When PbZrO3 (space group Pm-3m) (on the lattice of PbTiO3) is calculated with PBE (remark: without LO-TO splitting), the top zone-centre optical mode is 756 cm^-1.

We ran LDA on ordered Sn0.6Ge0.2Si0.2 (space group R3m) (remark: doubtful: it includes the strain energy of another functional's geometry) and found that its enthalpy of formation is 0.13 eV atom⁻¹.

When CaPt5 (space group P6/mmm) is calculated with PBE, the enthalpy of formation is -0.53 eV atom⁻¹.

We ran PBE on NiCu (space group Pmmn) (+1.5% biaxial strain in the (001) plane, other dimensions held) and found that its calculated bandgap energy is 0.00 eV.

We ran PET-OMat-S (machine-learned potential) on BiAsSe4 (space group Cm) and found that its bulk modulus B is 29 GPa.

We ran rev-vdW-DF2 on WCrP2Cl2 (space group P-6m2) (at 0.5 GPa) and found that its V/N is 16.1 Å³/atom.

When tetragonal Zr2Fe (+0.5% uniaxial strain along [100]) is calculated with SCAN, the density of states N(E) averaged over approximately E_F ± 0.2 eV is 0.846 states/eV per atom.

When wurtzite InN (space group P63mc) is calculated with LDA (remark: doubtful), the arithmetic mean of the Voigt and Reuss shear moduli is 54.79 GPa, the E_Hill is 146.1 GPa, the elastic tensor component C11 is 225.6 GPa, the elastic tensor component C12 is 118.3 GPa, the elastic tensor component C13 is 96.63 GPa and the elastic tensor component C33 is 238.0 GPa. As measured, it has a C12 of 104 GPa (wurtzite, 300 K). As measured, InN (P63mc) has a C11 of 225 GPa (film, grazing-incidence inelastic x-ray scattering), a C13 of 108 GPa (film, grazing-incidence inelastic x-ray scattering) and a C33 of 265 GPa (film, grazing-incidence inelastic x-ray scattering).

We ran SevenNet-0 (machine-learned potential) on SnGe2O3 (space group P4/mmm) (remark: doubtful: it relaxed to a cell whose proportions differ from the given one's by over 8%) and found that its enthalpy of formation is -0.80 eV atom⁻¹.

We ran PBE+U on La2TlCoO6 (space group P2_1/c) and found that its V/N is 14.0 Å³/atom.

We ran r2SCAN on Li2PtCd (space group F-43m) and found that its density of states N(E) averaged over approximately E_F ± 0.2 eV is 0.291 states/eV per atom, its average Fermi velocity is 8.136 10⁵ m/s, its arithmetic mean of the Voigt and Reuss shear moduli is 14.02 GPa, its E_Hill is 39.53 GPa, its elastic tensor component C11 is 76.25 GPa and its elastic tensor component C12 is 71.48 GPa.

We ran PBE on TiPd3 (space group Pm-3m) (on the lattice of TiRh3) (remark: doubtful) and found that its density of states N(E) averaged over approximately E_F ± 0.2 eV is 0.305 states/eV per atom.

We ran PBE on InGaO3 (space group I4/mcm) (at 6 GPa) and found that its a is 5.431 Å, its unit-cell parameter c is 7.345 Å, its ρ is 7.130 g/cm3, its average nearest-neighbor distance ⟨d_NN⟩ is 1.992 Å, its shortest O–X distance (X in the first shell) is 1.836 Å and its longest O bond length in the first coordination shell is 2.236 Å.

When HoNiAl4 (space group Cmcm) is calculated with PBE, the a is 4.053 Å, the lattice constant b is 15.34 Å and the unit-cell parameter c is 6.629 Å.

We ran PET-MAD-S 1.6 (machine-learned potential) on ordered Al0.8Ga0.2N (space group R3m) (+1.6% biaxial strain in the (0001) plane) and found that its V/N is 10.9 Å³/atom.

When CdCoSe2 (space group Cm) is calculated with PBEsol, the avg. NN distance at the Co site (4 neighbors) is 2.363 Å.

We ran HSE06 on Mg3Cd3Sb4 (space group P-42m) (at 6 GPa) and found that its calculated bandgap energy is 0.00 eV.

We ran PBE on GeSi5 (space group P3m1) and found that its harmonic average of the effective mass of holes over crystal directions is 0.219 m0.

We ran PBE on ordered W0.5Mo0.5 (space group Cmmm) (+1.5% uniaxial strain along [001], other dimensions held) and found that its density of states N(E) averaged over approximately E_F ± 0.2 eV is 0.535 states/eV per atom, its average Fermi velocity is 7.708 10⁵ m/s and its tension-positive uniaxial stress is 6.591 GPa.

When AgCuAl (space group P3m1) (-2.4% uniaxial strain along [0001]) is calculated with PET-OMAD-S (machine-learned potential), the E_strained − E_unstrained is 4.753 meV atom⁻¹ and the tension-positive uniaxial stress is -4.436 GPa.

We ran PBEsol on Co2PtAl2 (space group I4/mmm) and found that its density of states N(E) averaged over approximately E_F ± 0.2 eV is 0.829 states/eV per atom, its spin polarization P close to the Fermi level is -61.39 % and its maximum local spin moment is 1.406 μ_B.

We ran PBEsol on Mg2CdZnO4 (space group Pm) (+2% biaxial strain in the (001) plane) (remark: doubtful) and found that its one-third of the trace of the high-frequency dielectric tensor is 4.239 and its n_avg (long-wavelength limit, mean over directions) is 2.059.

We ran EAM (force field) on Fe2PtPd3Ni2 (space group Amm2) (remark: without LO-TO splitting) and found that its top zone-centre optical mode is 248 cm^-1.

When zinc metasilicate (space group Ibam) is calculated with HSE06@PBE, the calculated bandgap energy is 5.45 eV.